First-principles data

At the WC level, Ti on the In site (Ti_In) in rhombohedral NaInSe2 (space group R-3m) (25% Ti substitution) (remark: doubtful: the moment doesn't fit the electron count, so bands are partly filled on this k-mesh) shows a total spin magnetic moment of the cell of 0.719 Bohr magnetons and a maximum local spin moment of 0.486 Bohr magnetons.

According to HSE06@PBE, vacancy-ordered double perovskite Rb2PtI6 has a computed band gap of 0.99 eV. Measurements on Rb2PtI6 (Fm-3m) find a band gap of 1.33 eV (powder).

At the SevenNet-0 (machine-learned potential) level, Cr on the W site (Cr_W) in hexagonal TaWTe4 (space group P-6m2) (1 of 4 replaced) (remark: doubtful: it includes the strain energy of another functional's geometry) shows a substitution energy of 0.27 eV.

According to rev-vdW-DF2, the (100) surface of SrSi (space group Cmcm) (9.4 Å film) has a work function Φ of 3.34 eV.

At the PBE level, rhombohedral GaBSb2 (11-20) (space group R3m) (thickness t = 6.1 Å) shows a specific surface energy of 0.35 J m⁻².

At the PBEsol level, orthorhombic CuSe2 (010) (space group Pnnm) (thickness t = 12.5 Å) (remark: doubtful: it includes the strain energy of another functional's geometry) shows a specific surface energy of 0.35 J m⁻².

At the HSE06 level, an ultrathin sheet of monoclinic Sn2S3Se (space group Pm) (N = 3 layers) shows a computed band gap of 1.58 eV.

At the PBEsol level, tetragonal AgO4I (100) (space group I-42m) (thickness t = 7.8 Å) shows a mean NN distance of 1.895 angstrom, a separation of the film's two opposite outermost atomic planes of 7.407 angstrom and a minimum distance between any two atoms of 1.806 angstrom.

According to PBEsol, orthorhombic CaF2 (010) (space group Pmc21) (thickness t = 16.7 Å) has a specific surface energy of 0.75 J m⁻². Experiment gives CaF2 (Fm-3m) a surface energy of 0.45 J/m² (experimental).

According to HSE06@PBE, wurtzite GaP (10-10) (thickness t = 13.4 Å) has an EA of 3.60 eV. In experiments on GaP (cubic, F-43m), the electron affinity is 4 eV.

At the r²SCAN level, trigonal Ge5Si2C (11-20) (space group P3m1) (thickness t = 9.4 Å) shows a computed direct band gap of 0.547 eV.

According to LDA, hexagonal MoSi2 (11-20) (thickness t = 3.8 Å) (remark: doubtful: it includes the strain energy of another functional's geometry) has a specific surface energy of 2.54 J m⁻².

According to PET-OMat-S (machine-learned potential), monoclinic Au2PTe3I2 (space group Pm) has a cell volume per atom of 30.3 Å^3/atom.

According to RPBE, tetragonal TiHfCN (space group P4/mmm) has a DOS within ~0.2 eV of EF of 0.312 states/eV per atom and a Fermi velocity averaged over the Fermi surface of 6.412 10⁵ m/s.

According to MS2, the (11-20) surface of Al5PAs4 (space group R3m) (4.0 Å film) has an EA of 3.64 eV.

According to LDA, Al on the Fe site (Al_Fe) in rhombohedral ScBi2FeO6 (space group R3) (1 of 4 replaced) (remark: not the ground state; doubtful: it includes the strain energy of another functional's geometry) has a substitution energy of -4.66 eV.

According to LDA, an ultrathin sheet of monoclinic As2SSe2 (space group Cm) (N = 2 layers) has a computed band gap of 0.79 eV. When bulk As2SSe2 (amorphous) is measured, the optical gap is 1.94 eV.

According to r²SCAN+rVV10, Zr on the Nb site (Zr_Nb) in rhombohedral K2TaNbO6 (space group R3m) (1 of 4 replaced) (remark: doubtful) has a total spin magnetic moment of the cell of 0.333 Bohr magnetons and a maximum local spin moment of 0.032 Bohr magnetons.

At the LDA level, Al on the Ge site (Al_Ge) in tetragonal Ge2SiN4 (space group I-42d) (1 of 8 replaced) shows a total spin magnetic moment of the cell of 1 Bohr magnetons and a maximum local spin moment of 0.033 Bohr magnetons.

According to PBE, a neutral Cd vacancy in CdHgZnTe3 (space group Imm2) (30-atom cell) has a mean outward displacement of first-shell atoms from the defect site of -0.253 angstrom and a maximum atomic displacement in the host lattice of 0.323 angstrom.

At the rSCAN level, a sheet of InGaSSe (space group R3m) (3 layers) shows an effective mass of electrons of 0.18 m_e.

According to optB86b-vdW, the (100) surface of TiTa (space group Cmmm) (9.7 Å film) has a work function Φ of 3.72 eV.

At the PBE+D3(BJ) level, a neutral N interstitial (N_i) in 2H-TaS2 (space group P63/mmc) (24 atoms per supercell) shows a maximum atomic displacement in the host lattice of 0.765 angstrom.

At the HSE06 level, the (110) face of galena (PbS) (thickness t = 6.4 Å) shows a work function Φ of 4.45 eV. In experiments on PbS (Fm-3m), the work function is 4.8 eV.

According to r²SCAN, an ultrathin sheet of 1T-SnSSe (1L) has a computed band gap of 1.22 eV. As measured, SnSSe (alloy, P-3m1) has a band gap of 1.59 eV (nanostructure, diffuse reflectance).

According to PBEsol, cubic Cs2BrCl (space group Fm-3m) has a formation energy from the elements of -1.96 eV/atom.

At the PBE+D3(BJ) level, an ultrathin sheet of monoclinic TaTiS2Se2 (space group C2/m) (N = 2 layers) shows a DOS within ~0.2 eV of EF of 0.444 states/eV per atom.

According to PBEsol, a neutral H interstitial (H_i) in tetragonal LaMg4Si3 (space group P4/mmm) (32 atoms per supercell) has a maximum atomic displacement in the host lattice of 0.235 angstrom.

At the PBEsol level, rhombohedral PbSi2Ge2C5 (space group R3m) shows an E_mix (ref. PbSi4C5 and PbGe4C5, both R3m) of 17.04 meV atom⁻¹.

At the r²SCAN level, Sb on the Cu site (Sb_Cu) in tetragonal SnCuO2 (space group P4mm) (1 of 8 replaced) shows a DOS within ~0.4 eV of EF of 0.227 states/eV per atom.

At the PBE level, Mo on the Zr site (Mo_Zr) in hexagonal HfZr (space group P-6m2) (1 of 18 replaced) shows an a of 3.205 angstrom, a c of 5.098 angstrom, an average bond length at the dopant site (12 nearest neighbors) of 3.124 angstrom and a relative change in volume per atom of -1.101 %.

At the PET-OMat-S (machine-learned potential) level, orthorhombic WMo (010) (space group Imma) (thickness t = 4.4 Å) shows a specific surface energy of 2.85 J m⁻².